Within PET-MAD-S 1.6 (machine-learned potential), HfTaV4 (No. 166) (remark: without LO-TO splitting) is found to have a highest phonon wavenumber at q = 0 (without LO–TO splitting) of 253 1/cm. Within rev-vdW-DF2, BN (boron nitride) (No. 42) (remark: without LO-TO splitting) is found to have a highest phonon wavenumber at q = 0 (without LO–TO splitting) of 1347 1/cm. Measurements on BN (hexagonal, AA' stacking, P63/mmc) find a highest zone-centre phonon of 1367 cm⁻¹ (infrared spectroscopy). Within PET-OMat-S (machine-learned potential), chalcopyrite BeGeP2 (under uniaxial strain of +3% in the [001] direction, other dimensions fixed) (remark: without LO-TO splitting) is found to have a highest phonon wavenumber at q = 0 (without LO–TO splitting) of 572 1/cm. Within PBEsol, zinc-blende CdTe (F-43m) (remark: without LO-TO splitting) is found to have a highest phonon wavenumber at q = 0 (without LO–TO splitting) of 143 1/cm. In experiments on it, the highest zone-centre phonon is 141 cm⁻¹ (Raman scattering). BaNa2S2 (No. 164) was studied in r2SCAN+D3(BJ) (remark: without LO-TO splitting), where its highest phonon wavenumber at q = 0 (without LO–TO splitting) equals 232 1/cm. Within AM05, TiMoN2 (No. 194) (-3% biaxial strain parallel to (0001)) (remark: without LO-TO splitting) is found to have a highest phonon wavenumber at q = 0 (without LO–TO splitting) of 657 1/cm. HfAu2 (I4/mmm) was studied in MACE-MPA-0 (machine-learned potential) (remark: without LO-TO splitting), where its highest phonon wavenumber at q = 0 (without LO–TO splitting) equals 149 1/cm. Within MACE-MPA-0 (machine-learned potential), rutile tin dioxide (sheared by +3.6% between the [001] and [100] axes) (remark: without LO-TO splitting) is found to have a highest phonon wavenumber at q = 0 (without LO–TO splitting) of 707 1/cm. When unstrained SnO2 (rutile (cassiterite), P42/mnm) is measured, the highest zone-centre phonon is 773 cm⁻¹ (Raman). ordered Ga0.5Al0.5P (No. 26) was studied in PET-OMat-S (machine-learned potential) (remark: without LO-TO splitting), where its highest phonon wavenumber at q = 0 (without LO–TO splitting) equals 424 1/cm. Within LDA, PtPb2 (No. 164) (remark: without LO-TO splitting) is found to have a highest phonon wavenumber at q = 0 (without LO–TO splitting) of 122 1/cm. Within PBE+D3(BJ), copper(I) bromide-IV (No. 129) (remark: without LO-TO splitting) is found to have a highest phonon wavenumber at q = 0 (without LO–TO splitting) of 174 1/cm. As measured, CuBr (F-43m) has a highest zone-centre phonon of 135 cm⁻¹ (77 K, inelastic neutron scattering). Within GFN1-xTB (tight binding), 4H-germanium (No. 194) (sheared by +2.25% between the [1-100] and [0001] axes) (remark: without LO-TO splitting) is found to have a highest phonon wavenumber at q = 0 (without LO–TO splitting) of 231 1/cm. When unstrained Ge (diamond type, Fd-3m) is measured, the highest zone-centre phonon is 301 cm⁻¹ (Raman scattering).